Computed values

crystal  space group  case  functional  remark  result  lab value
Pt2Au  P-3m1  lattice parameters set to Pt2Pd values  SevenNet-l3i5 (machine-learned potential)  without LO-TO splitting  ω_max(Γ) 156 cm^-1  -
ErVO4  I-4m2  lattice parameters set to ErTaO4 values  DFT-PBEsol  -  electronic DOS in a window of about ±0.2 eV centered on the Fermi energy 1.005 states/eV per atom; spin polarization near E_F -97.60 %; largest local spin magnetic moment μ_spin 2.840 Bohr magnetons  -
cubic TiC  -  -  DFT-PBE  -  electronic DOS in a window of about ±0.2 eV centered on the Fermi energy 0.150 states/eV per atom; Fermi-surface average of v_F 5.675 10⁵ m/s  -
ZrMoRu2N2  P4mm  at 2 GPa  DFT (LDA)  -  lattice parameter a 2.958 Å; lattice parameter c 8.365 Å; ρ_calc 9.469 g/cc; mean NN distance 2.049 Å; shortest Zr–X distance (X in the first shell) 2.135 Å; maximum first-shell Zr–neighbour separation r_max 2.135 Å  -
Ba2VNbO6  P4/mmm  ε_[001] = +1.5%, uniaxial  DFT-PBEsol  -  electronic DOS in a window of about ±0.2 eV centered on the Fermi energy 0.281 states/eV per atom; spin polarization near E_F 37.81 %; total energy per atom referenced to zero strain 2.007 meV atom⁻¹; uniaxial stress σ (positive in tension) 3.496 GPa  -
HfSe2  -  sheet, +2.4% uniaxial strain in its plane, at right angles to a shortest lattice vector, other dimensions held  MACE-MPA-0 (machine-learned potential)  without LO-TO splitting  ω_max(Γ) 203 cm^-1  -
In3GaTe2Se2  -  sheet, uniaxial ΔL/L_0 = -1% along the in-plane direction orthogonal to a shortest lattice vector  DFT-PBEsol  doubtful  ionization potential 5.64 eV  -
Sc2InAlN4  Pmmm  biaxially strained by +1.5% in the (001) plane, cell otherwise fixed  DFT-PBE  -  mean NN distance 2.192 Å; shortest N–X distance (X in the first shell) 2.115 Å; maximum first-shell N–neighbour separation r_max 2.379 Å  -
MgCdZn2O4  Pm  -  MACE-MPA-0 (machine-learned potential)  -  formation energy per atom -1.74 eV per atom  -
WZ InAs  -  -  PBE+D3(BJ)  doubtful  elastic stiffness c44 19.63 GPa; Poisson's ratio (Hill) 0.312; hardness (Vickers, empirical estimate) 3.483 GPa; v_L (polycrystal) 3.914 km/s; aggregate shear-wave velocity V_S 2.046 km/s; elastic Debye temperature θ_D 222.8 K  InAs (F-43m): Poisson's ratio 0.3, longitudinal speed of sound 4.35 km/s, transverse speed of sound 2.35 km/s; InAs (zinc blende, F-43m): microindentation hardness 330 kgf/mm² (20 g load, PMT-3 microhardness tester), Debye temperature 247 K
B2 CoFe  Pm-3m  -3% biaxial strain in the (001) plane, other dimensions held  DFT-PBE  -  net magnetic moment μ 2.17 μB per atom  unstrained Fe0.5Co0.5 (Pm-3m): saturation moment per atom 2.42 μB (magnetization)
GeSnS2Se2  -  sheet, both in-plane lattice constants changed by +1.2%  PBE+D3(BJ)  -  ionization potential 5.91 eV  -
Cd2LiGe  F-43m  under 3 GPa  DFT-PBEsol  -  electronic DOS in a window of about ±0.2 eV centered on the Fermi energy 0.391 states/eV per atom; Fermi-surface average of v_F 9.313 10⁵ m/s  -
NaMoC3  Pm-3m  -  PET-MAD-S 1.6 (machine-learned potential)  -  min. optical phonon freq. at Γ (imag. as negative) 134.0 cm^-1  -
BiSbO3  R-3  -  MACE-MPA-0 (machine-learned potential)  -  atomic volume 17.0 Å³ per atom  -
hcp Au  P63/mmc  -  DFT-PBEsol  -  ρ_calc 19.23 g/cc; lattice parameter a 2.867 Å; lattice parameter c 4.779 Å  a = 2.9, c = 4.88 Å (diffraction); Au (Fm-3m): density 19.32 g/cm³ (cast)
SnSi4  R-3m  -2.4% (10-10) biaxial strain  PET-OMat-S (machine-learned potential)  -  total energy per atom referenced to zero strain 12.79 meV atom⁻¹; avg. in-plane stress (+ = tension) -3.752 GPa  -
HfPtSi  F-43m  lattice parameters set to TiPtSi values  DFT-PBE  -  mean NN distance 2.553 Å; average of the 4 shortest interatomic distances from the Hf site 2.553 Å  -
MnP-type PdGe  Pnma  -  DFT (r2SCAN)  -  electronic DOS in a window of about ±0.2 eV centered on the Fermi energy 0.235 states/eV per atom  -
SrCaRu2O6  I-42m  -  RPBE  -  calculated band-gap energy 0.00 eV  -
BaSrHf2O6  P4/mmm  -  DFT-PBE  -  calculated minimum direct band gap 3.936 eV  -
CrSBr  Pmmn  in the ferromagnetic phase  hybrid DFT (HSE06)  -  largest local spin magnetic moment μ_spin 3.047 Bohr magnetons  CrSBr (Pmmn): ordered moment 3.09 μB (for Cr, at 1.8 K, by neutron diffraction, on a powder)
antiperovskite Li3OCl  -  -  hybrid DFT (HSE06)  -  calculated band-gap energy 6.46 eV  -
rhombohedral BaTiO3  -  -  WC  -  calculated minimum direct band gap 2.552 eV  BaTiO3 (P4mm): smallest direct gap 3.05 eV (298 K, optical absorption)
Sn2Si4CGe5  Cm  -  DFT-PBEsol  doubtful: it includes the strain energy of another functional's geometry  formation energy per atom 0.25 eV per atom  -
Li2TaNbO6  R-3  -  revPBE  -  harmonic average of the effective mass of holes over crystal directions 1.812 m_e  -
PtNiGe2  Pmn21  +3% uniaxial strain along [001]  PW91  -  Fermi-level density of states 0.376 states/eV per atom  -
Mg4Hg3O7  R-3m  -  SevenNet-l3i5 (machine-learned potential)  -  atomic volume 11.8 Å³ per atom  -
Cs2LiVS4  Fddd  ε_[010] = +1.2%, uniaxial  DFT-PBEsol  -  harmonic average of the effective mass of holes over crystal directions 2.105 m_e; total energy per atom referenced to zero strain 0.174 meV atom⁻¹; uniaxial stress σ (positive in tension) 0.195 GPa  -
BaAg5  P6/mmm  lattice parameters set to BaSn5 values  DFT-PBEsol  -  electronic DOS in a window of about ±0.2 eV centered on the Fermi energy 0.427 states/eV per atom  -
ZnAl2O4 spinel  Fd-3m  -  DFT-PBE  -  lattice parameter a 8.177 Å; ρ_calc 4.454 g/cc; mean NN distance 1.939 Å  a = 8.089 Å (spinel, powder), density 4.59 g/cm³ (spinel, X-ray density)
Ta2NbTiN4  P3m1  +1% (0001) biaxial strain  DFT-PBEsol  -  atomic volume 10.3 Å³ per atom  -